Computed values

According to rigid-ion Morse (force field), MgCaSrBaSi2O8 (P3m1) (-1.5% uniaxial strain parallel to [0001]) has a volume per atom of 13.0 A^3/atom.
At the LDA level, ZnHg (R-3m) (remark: doubtful: it relaxed to a cell whose proportions differ from the given one's by over 8%) shows an electronic DOS in a window of about ±0.2 eV centered on the Fermi energy of 0.326 states/eV per atom and an average v_F of 13.14 10⁵ m/s.
At the MEAM (force field) level, CsCl-type iron monoaluminide (under biaxial strain of -1.2% in the (001) plane) shows a volume per atom of 12.4 A^3/atom. When unstrained FeAl (Pm-3m) is measured, the volume is 12.32 Å³/atom (diffraction).
At the GGA-PBEsol level, pyrite-type nickel disulfide (Pa-3) shows a volume per atom of 14.0 A^3/atom. Measurements on NiS2 (Pa-3) find a volume of 15.32 Å³/atom (295 K, diffraction).
At the PET-MAD-S 1.6 (machine-learned potential) level, Sn2Cu5Ag (Pm) (remark: without LO-TO splitting) shows an ω_max(Γ) of 201 cm^-1.
According to r²SCAN, zinc-blende gallium phosphide (F-43m) has a relative permittivity ε_r (electronic contribution, averaged over directions) of 9.364, a long-wavelength refractive index n_∞ averaged over polarisation directions of 3.060 and an optical birefringence (extraordinary minus ordinary) of 0.000. Measurements on it find an electronic permittivity of 9.1 (300 K) and a refractive index of 3.31.
According to MACE-MPA-0 (machine-learned potential), Ni2PtIrSi4 (Pm) has a B_0 of 179 GPa.
According to GGA-PBEsol, Zn5MgO6 (Cm) (-1% uniaxial strain parallel to [100]) has a d_max from Zn to its first coordination shell of 1.988 Å and an average transverse strain of 0.355 %.
At the TPSS level, calcite-type vanadium borate shows a magnetic moment per atom of 0.40 μ_B/atom. As measured, it has a net moment of 0.362 μB/atom (from static magnetisation).
According to LDA, WMoSi4 (Cmmm) has a volume per atom of 13.1 A^3/atom.
According to PET-OMat-S (machine-learned potential), Ru2Rh3Co3 (P3m1) (+1% biaxial strain in the (0001) plane) has an E_strain of 3.561 meV/atom and an average in-plane stress (tensile positive) of 4.283 GPa.
According to GFN1-xTB (tight binding), AlGaAs2 (P3m1) (under biaxial strain of +1.5% in the (0001) plane) has a volume per atom of 23.3 A^3/atom.
At the GGA-PBEsol level, yttrium oxyorthogermanate (C2/c) (under biaxial strain of -2.4% in the (100) plane) shows a cell parameter a of 15.03 Å, a unit-cell parameter b of 6.636 Å, a lattice constant c of 10.14 Å, a density ρ of 5.101 g/cm³, a mean nearest-neighbour (NN) spacing of 1.913 Å and a minimum distance from Y to its nearest neighbors of 2.178 Å. Measurements on Y2GeO5 (C2/c) find b = 6.829 Å (300 K, powder XRD, on the paper's own axes). Measurements on unstrained Y2GeO5 (phase not stated) find a density of 4.83 g/cm³.
At the GFN1-xTB (tight binding) level, Si2CGe (R3m) (under biaxial strain of +0.5% in the (0001) plane) shows an electronic DOS in a window of about ±0.2 eV centered on the Fermi energy of 0.110 states/eV per atom.
At the PET-OMat-S (machine-learned potential) level, AlFeLa2O6 (P4/mmm) shows a Voigt–Reuss–Hill shear modulus of 108.5 GPa, a Young's modulus (Voigt–Reuss–Hill average) of 262.6 GPa, a single-crystal elastic constant C11 of 302.0 GPa, a single-crystal elastic constant C12 of 68.51 GPa, a single-crystal elastic constant C13 of 85.14 GPa and a single-crystal elastic constant C33 of 274.5 GPa.
At the GGA-PBE level, α-LiAlO2 (R-3m) shows a static dielectric constant of 12.4.